rhombohedral bismuth ruthenium iron oxide (Bi$_{2}$RuFeO$_{6}$) [R3, no. 146]
functional: r2SCAN
net magnetization: 0.5 μB/atom

tetragonal MnMoB2 [I-4m2]
functional: r2SCAN
net magnetization: 0.5 μB/atom

Bi2In2Co2O9 [Pbam]
functional: PBE+U
net magnetization: 0.0 μB/atom

triclinic lithium manganese(III) oxide (LiMnO$_{2}$) [P$\bar{1}$, no. 2], -1.5% isotropic strain within the (001) plane
functional: HSE06
net magnetization: 0.0 μB/atom

monoclinic lithium iron fluoride (Li$_{2}$FeF$_{5}$) [C2/c, no. 15]
functional: PBE+U
net magnetization: 0.0 μB/atom

orthorhombic lithium cobalt tin sulfide (Li$_{2}$CoSnS$_{4}$) [Fmm2, no. 42]
functional: HSEsol
net magnetization: 0.0 μB/atom

FePtNi [P3m1], +1.6% biaxial strain in the (11-20) plane
functional: PBEsol
net magnetization: 1.2 μB/atom

rhombohedral ferrous chloride (FeCl$_{2}$) [R$\bar{3}$m, no. 166], +1.5% isotropic strain within the (0001) plane
functional: r2SCAN
net magnetization: 1.3 μB/atom
experiment: unstrained FeCl2 (R-3m): saturation moment per atom = 1.467 μB (single crystal, in a saturating field, 4.2 K, saturation magnetisation above the metamagnetic transition)

monoclinic manganese iron vanadium oxide (MnFeV$_{4}$O$_{12}$) [C2, no. 5]
functional: r2SCAN
net magnetization: 0.5 μB/atom

LaFe3B4O12 [R32]
functional: HSEsol
remark: not the ground state
net magnetization: 0.8 μB/atom

FePd6In [P4/mmm]
functional: PBE
net magnetization: 0.6 μB/atom

tetragonal Y$_{2}$Co$_{2}$O$_{3}$S$_{3}$ [P$\bar{4}$m2, no. 115]
functional: PBE+U
net magnetization: 0.4 μB/atom

Li2MnFeO4 [P2]
functional: optB88-vdW
net magnetization: 0.0 μB/atom

MnZnO2 [P3m1], +3% biaxial strain in the (0001) plane
functional: PBE+U
net magnetization: 1.2 μB/atom

Fe5Co2Pd2Ni [Amm2]
functional: PBEsol
net magnetization: 1.9 μB/atom

orthorhombic ruthenium iridium vanadium oxide (RuIr$_{2}$VO$_{8}$) [Cmm2, no. 35]
functional: PBEsol
net magnetization: 0.0 μB/atom